crystal; space group; method; remark; energy of formation [eV per atom]; experiment
trigonal InGa2PAs2; P3m1, trigonal; HSE; doubtful: it includes the strain energy of another functional's geometry; -0.40; -
In2GaAlP4; R3m; BLYP; doubtful: it includes the strain energy of another functional's geometry; -0.42; -
cubic W3Te; Pm-3n, cubic; HSE; doubtful: it includes the strain energy of another functional's geometry; 0.87; -
trigonal Ni4Bi3PTe4; P3m1, trigonal; rVV10; -; -0.11; -
orthorhombic ordered Hg0.5Cd0.5Te; Pmc21, orthorhombic; GGA-PBEsol; -; -0.25; -
orthorhombic Hf3Ti2In; Cmmm, orthorhombic; PET-MAD-S 1.6 (machine-learned potential); -; -0.09; -
orthorhombic CaAl; Cmcm, orthorhombic; r²SCAN; doubtful: it relaxed to a cell whose proportions differ from the given one's by over 8%; -0.26; -
orthorhombic CuZn2Al; Pmm2, orthorhombic; PET-OMAD-S (machine-learned potential); -; -0.07; -
BaAg2Al; R-3m; vdW-DF3-opt2; -; -0.26; -
tetragonal ZnTl2Se4; I-42m, tetragonal; GGA-PBEsol; -; -0.29; -
monoclinic Ti2Cu3; C2/m, monoclinic; HSE; -; -0.01; Ti2Cu3 (P4/nmm): formation enthalpy = -46.8 kJ/mol (calorimetry)
monoclinic ordered BaGa2Te0.5Se3.5; Pm, monoclinic; PET-OMat-S (machine-learned potential); -; -1.05; -
orthorhombic Zn3S2Se; Imm2, orthorhombic; vdW-DF3-opt1; -; -0.84; -
orthorhombic YSc2Rh3Ni3In3; Imm2, orthorhombic; r²SCAN+rVV10; doubtful: it includes the strain energy of another functional's geometry; -0.61; -
trigonal Ti3TaGa2C2; P3m1, trigonal; HSE; -; -0.87; -
triclinic ordered Ta0.5Nb0.5AsP; P-1, triclinic; HSE; -; -0.72; -